Formula	Space group	Case	experiment	Method	Remark	Result
BeGeP2	No. 122	-	-	revTPSS	-	calculated smallest direct gap 1.255 eV
SrSnO3	No. 63	[100] axis strained by +1.6%, remaining dimensions unchanged	-	rigid-ion Morse (force field)	-	E_strain 3.091 meV per atom; uniaxial stress σ (positive in tension) 4.570 GPa
SrNiZn2	R3m	-	-	PET-OMat-S (machine-learned potential)	-	ΔH_f -0.24 eV atom⁻¹
6H-ZnS	-	P = 1.5 GPa	ZnS (F-43m) at ambient pressure: highest zone-centre phonon 277 cm⁻¹ (Raman scattering at room temperature)	r2SCAN	without LO-TO splitting	highest-frequency Γ mode without LO–TO splitting 349 cm⁻¹
Hg3Zn5S5Se3	P3m1	+1.2% biaxial strain in the (0001) plane	-	r2SCAN	-	lattice strain Δd/d_0 of the (0001) planes -0.833 %
Sc6WO12	R-3	-	-	HSE06	without LO-TO splitting	highest-frequency Γ mode without LO–TO splitting 860 cm⁻¹
Ca2Sn2GeP	No. 99	-	-	r2SCAN	-	average volume per atom 26.7 A^3/atom
Cu3P	No. 221	-	-	LDA	without LO-TO splitting	highest-frequency Γ mode without LO–TO splitting 473 cm⁻¹
HfSnGe2O8	No. 10	-	-	AM05	-	reciprocal of the direction-averaged inverse hole effective mass 1.494 mₑ
MgHf2Au3	P4/mmm	at 10 GPa	-	N12	without LO-TO splitting	highest-frequency Γ mode without LO–TO splitting 285 cm⁻¹
InAl4PAs4	No. 160	-	-	SevenNet-l3i5 (machine-learned potential)	-	ΔH_f -0.45 eV atom⁻¹
Ga4NP2As	Cm	+1.2% biaxial strain in the (001) plane	-	GFN1-xTB (tight binding)	without LO-TO splitting	highest-frequency Γ mode without LO–TO splitting 375 cm⁻¹
LiNi3	No. 221	-	-	r2SCAN	-	magnetization M 0.40 μB/atom
NbFeSb half-Heusler	-	-3% equibiaxial strain in (001), other strain components zero	unstrained NbFeSb (F-43m): band gap 0.41 eV (room-temperature FTIR reflectance)	M11	-	calculated bandgap energy 5.82 eV
Y2MnFe3Al4C2	Fmmm	-	-	r2SCAN	-	DOS near E_F (about ±0.4 eV) 0.553 states/eV per atom; Hill-averaged shear modulus G_H 116.1 GPa; Young's modulus (Voigt–Reuss–Hill average) 280.0 GPa; max. Γ phonon freq. (computed cell) 707.4 cm⁻¹; mixing energy relative to YMn2Al2C and YFe2Al2C in the P4/mmm structure 21.82 meV per atom; ν_H 0.205
KSbS2	P-3m1	-	-	HISS	-	CBM effective mass 0.25 mₑ
B3 AlSb	-	under biaxial strain of -1.5% in the (110) plane	unstrained AlSb (F-43m): static permittivity 12.04	r2SCAN	-	static ε_r 11.4
Sr2BiBr2	I4/mmm	-	-	HSE06	-	elastic stiffness constant C11 19.96 GPa; elastic stiffness constant C12 45.51 GPa; elastic stiffness constant C13 9.46 GPa; elastic stiffness constant C33 50.55 GPa; elastic stiffness constant C44 -4.98 GPa
YCuSnSe2S	No. 9	under biaxial strain of +1.2% in the (100) plane	-	B3LYP	-	calculated smallest direct gap 2.671 eV
SrYAgS2Se	No. 63	-	-	r2SCAN	-	ΔH_f -1.82 eV atom⁻¹
Zn5STe4	I-4	-	-	PET-MAD-S 1.6 (machine-learned potential)	-	min. optical phonon freq. at Γ (imag. as negative) 68.94 cm⁻¹
Nb2MoRu	Fm-3m	-	-	PBEsol	-	λ_e-ph 0.300; electron mean free path at 300 K 13.87 nm
V4RhAu3	No. 139	-	-	r2SCAN	doubtful: the cells may be in different spin or electronic states, so their differences needn't come from the stated change	DOS near E_F (about ±0.2 eV) 0.881 states/eV per atom
RbPbI3	No. 140	-	-	PBEsol	-	ΔH_f -1.14 eV atom⁻¹
Ga5PSb4	No. 160	-	-	PET-OMat-S (machine-learned potential)	-	bulk modulus B 48 GPa
Sc3HgGa2	No. 123	-	-	HSE06	without LO-TO splitting	highest-frequency Γ mode without LO–TO splitting 231 cm⁻¹
MnCoNiMg	No. 216	-	-	HSE06	-	calculated bandgap energy 0.00 eV
Mo2IrSi3	No. 123	under biaxial strain of +3% in the (110) plane	-	vdW-DF-cx	-	average volume per atom 14.1 A^3/atom
HgZn4Te5	No. 119	-	-	TM	-	CBM effective mass 0.08 mₑ
CaMo2O4	I41/amd	+2.4% uniaxial strain along [100]	-	HSE06	-	min. optical phonon freq. at Γ (imag. as negative) -114.5 cm⁻¹
BaSrBiTaO6	No. 8	-	-	HLE17	-	CBM effective mass 0.77 mₑ
Zn2STe	No. 156	under biaxial strain of -1.2% in the (11-20) plane	-	PET-OMat-S (machine-learned potential)	-	min. optical phonon freq. at Γ (imag. as negative) 27.52 cm⁻¹